Computed values

Crystal  Case  Method  Result  measured
beta-GaS  +3% strain applied along the [11-20] axis  r²SCAN+D3(BJ)  c-axis length 15.38 angstrom; ρ 3.875 g/cm³; avg. NN distance r_NN 2.323 angstrom; minimum first-shell coordination distance d_min of S 2.323 angstrom; distance from S to its farthest first-shell neighbor 2.346 angstrom; average lateral strain -0.773 %  unstrained GaS (2H hexagonal (beta), P63/mmc): a = 3.587, c = 15.504 Å (X-ray diffraction); unstrained GaS (hexagonal (lamellar), P63/mmc): density = 3.86 g/cm³
CaC2-type SrC2  (100) biaxial strain, ε = +0.5%  r2SCAN  c-axis length 6.846 angstrom; ρ 3.207 g/cm³; avg. NN distance r_NN 1.769 angstrom; minimum first-shell coordination distance d_min of Sr 2.795 angstrom; distance from Sr to its farthest first-shell neighbor 2.973 angstrom; perpendicular strain ε_⊥ along the (100) normal -0.263 %  unstrained SrC2 (tetragonal, I4/mmm): a = 4.11, c = 6.68 Å, density = 3.2 g/cm³